Computed values

Compound; Symmetry; expt.; Theory; Computed band gap [eV]
Ca3Mg6Sb2NAs3; P31m; -; evGW0@r2SCAN; 2.44
MgZn2O3; I-4m2; MgZn2O3 (alloy, P63mc): band gap = 3.99 eV (film, optical transmission); HSE06@PBE; 3.25